Computed values

We ran r²SCAN on BaGe₄O₉ in P321 (+1.6% equibiaxial strain in (11-20)) and found that its average volume per atom is 14 Å3/atom. Measurements on unstrained BaGe4O9 (P3) find a volume of 13.17 Å³/atom (diffraction).
When A15 Mo3Pt in Pm-3n (at 20 GPa) is calculated with LDA (VWN), the N(E) within ~0.2 eV of E_F is 0.944 states/eV per atom.
We ran DFT-LDA on sodium lithium lanthanum phosphide (NaLi₂LaP₂) in P-3m1 (remark: doubtful: it includes the strain energy of another functional's geometry) and found that its formation energy is -1.0 eV/atom.
When In₂Al₄As₃P₃ in P3m1 (-0.75% equibiaxial strain in (0001)) is calculated with PET-OMAD-S (machine-learned potential), the average volume per atom is 23 Å3/atom.
We ran r²SCAN on rubidium titanium tungsten nitride (Rb₂TiWN₄) in I-4 (+2% equibiaxial strain in (001)) and found that its electron effective mass m* is 0.56 m₀.
When Ag2MnSiS4 in I-42m (spins up-up-down) is calculated with B3LYP, the calculated energy gap is 2.8 eV.
We ran rev-vdW-DF2 on W₂SSe₃ in P3m1 and found that its energy relative to the Imm2 ordering is 3.455 meV atom⁻¹.
When Ti3Sn in Pm-3m (+0.8% biaxial strain in the (001) plane) is calculated with HSE12s, the Fermi-surface average of v_F is 2.266 10⁵ m/s, the energy relative to the unstrained structure is 0.749 meV atom⁻¹ and the average in-plane stress (tensile positive) is 0.847 GPa.
When Pd₅Cu intermetallic in P4/mmm is calculated with TM, the N(E) within ~0.2 eV of E_F is 1.750 states/eV per atom.
When BaCa₃Zn₂N₂As₂ in Pm is calculated with HSE, the formation energy is -0.9 eV/atom.
We ran PBE0 on Cd2Pb2Se3Te in P3m1 (on the lattice of Cd2Hg2Se3Te) and found that its calculated direct band gap is 2.698 eV and its median optical transition energy is 5.775 eV.
When VWS₃Se in P3m1 (pressurized to 6 GPa) is calculated with r2SCAN+D3(BJ)-ATM, the average volume per atom is 17 Å3/atom.
When Al2SnTe in I-42d (on the lattice of Al2SnSe) is calculated with r²SCAN, the average nearest-neighbor distance is 2.570 angstrom and the average nearest-neighbor distance at the 4-coordinate Te site is 2.642 angstrom.
When CrCo₇ intermetallic in P-6m2 is calculated with r²SCAN (remark: doubtful; without LO-TO splitting), the highest-frequency Γ mode without LO–TO splitting is 288 cm-1.
We ran PET-OMat-S (machine-learned potential) on PtAl₄Sn intermetallic in P4/mmm and found that its formation energy is -0.4 eV/atom.
We ran PBEsol+U on strontium vanadium molybdenum oxide (SrV₂MoO₈) in C2/m and found that its maximum spin magnetic moment on a single atom is 1.199 Bohr magnetons.